Compound & Symmetry & System & Functional & Remark & Result & experimental value \\
\hline
Cr2HfW2Zr & No. 44 & - & SevenNet-0 (machine-learned potential) & without LO-TO splitting & highest Γ-point phonon frequency 198 cm^-1 & - \\
CaF2 & Fm-3m & -1% biaxial strain in the (111) plane & DFT-r2SCAN & - & lowest optical-branch frequency at the BZ center (negative for an imaginary mode) 255.7 cm^-1; average electronic part of the relative permittivity 2.199 & unstrained CaF2 (fluorite, Fm-3m): electronic permittivity 2.06 (at optical frequencies) \\
Ga2Se2Te & R-3m & - & DFT (LDA) & - & elastic stiffness constant C33 44.49 GPa; elastic stiffness constant C44 12.67 GPa & - \\
WTiAl10 & P312 & -1% uniaxial strain along [0001] & DFT-PBEsol & - & mean ε_trans 0.238 % & - \\
cubic barium zirconate & No. 221 & initial space group Amm2 & DFT-PBEsol & - & energy relative to the Pm-3m phase 0.00 meV/atom & - \\
cubic perovskite lead titanate & - & - & DFT-PBE & - & polycrystalline shear modulus in the Voigt-Reuss-Hill approximation 91.02 GPa; Hill-averaged Young's modulus 232.2 GPa; elastic stiffness constant C11 282.5 GPa; elastic stiffness constant C12 117.4 GPa; elastic stiffness constant C44 97.15 GPa & C11 234 GPa (cubic paraelectric, 783 K), C44 62 GPa (cubic paraelectric, 783 K); PbTiO3 (P4mm): Young's modulus 81 GPa (298 K) \\
cerussite (lead carbonate) & - & ε_biax = +2% in the (001) plane & MACE-MPA-0 (machine-learned potential) & - & strain energy 1.938 meV/atom; average in-plane stress (tensile positive) 0.994 GPa & - \\
CaCl4Zn & - & nanosheet, under an in-plane biaxial strain of +0.75% & DFT-r2SCAN & - & electron affinity 3.7 eV & - \\
cadmium oxide & No. 225 & - & r2SCAN+D3(BJ) & - & volume per atom 13 Å³/atom & volume 12.94 Å³/atom (diffraction) \\
Mg3N2O8 & No. 14 & +2% strain applied along the [001] axis & DFT-PBE & doubtful & orientationally averaged effective hole mass (harmonic average) 7.672 m_0 & - \\
Al2CoRu & No. 123 & - & DFT-PBE & - & bulk modulus B0 188 GPa & - \\
alpha-molybdenum monoboride & - & ε_biax = +2% in the (100) plane & DFT-PBEsol & - & volume per atom 10 Å³/atom & unstrained MoB (I41/amd): volume 10.23 Å³/atom (diffraction) \\
fluorite zirconia & - & at a pressure of 9 GPa & DFT-PBE & - & lattice parameter a 5.043 Å; crystal density 6.383 g/cm³; ⟨dNN⟩ 2.183 Å; smallest first-neighbour distance of zirconium 2.183 Å; maximum first-shell bond length around zirconium 2.183 Å; dilatation ΔV/V -3.453 % & ZrO2 (cubic fluorite, Fm-3m) at ambient pressure: a = 5.09 Å (extrapolated to 0 K); ZrO2 (cubic, Fm-3m) at ambient pressure: density 5.9 g/cm³ (stabilised with CaO) \\
PtSiZr & No. 62 & - & DFT-PBE & - & volume per atom 17 Å³/atom & volume 16.17 Å³/atom (295 K, diffraction) \\
GeSSe & No. 24 & - & DFT (LDA) & doubtful: it relaxed to a cell whose proportions differ from the given one's by over 8% & formation enthalpy -0.3 eV/atom & - \\
GeN2OSi & No. 8 & -1% strain applied along the [100] axis & DFT-PBE & - & strain energy 0.860 meV/atom; applied uniaxial stress (σ > 0 for tension) -1.860 GPa & - \\
IrMn6Ni & No. 187 & - & PW91 & - & volume per atom 11 Å³/atom & - \\
alpha-Sn & Fd-3m & - & DFT-PBE & - & volume per atom 37 Å³/atom & volume 34.19 Å³/atom (diffraction) \\
AlB2P3 & No. 155 & - & DFT-PBE & - & density of states N(E) averaged over approximately EF ± 0.4 eV 0.313 states/eV per atom & - \\
GaAl5P6 & Cm & -2.4% uniaxial strain along [010] & HSE06@PBE & - & calculated smallest direct gap 2.362 eV & - \\
Ti2CoCu & P4/mmm & -1% biaxial strain in the (100) plane & EAM (force field) & - & strain energy 0.286 meV/atom; average in-plane stress (tensile positive) -0.275 GPa & - \\
F4KMgNa & No. 107 & ε_biax = -3.6% in the (001) plane & GW (G0W0 from PBE) & - & calculated bandgap energy 10.5 eV & - \\
FePtB & Cm & - & DFT-PBE & - & Pt-site bond length averaged over the 15 nearest neighbours 2.710 Å & - \\
Ca2TiSnO6 & P4/mmm & - & DFT-PBEsol & - & crystal density 4.668 g/cm³; ⟨dNN⟩ 2.095 Å; lattice parameter a 3.940 Å; cell length c 7.851 Å; Ca-site bond length averaged over the 12 nearest neighbours 2.784 Å & - \\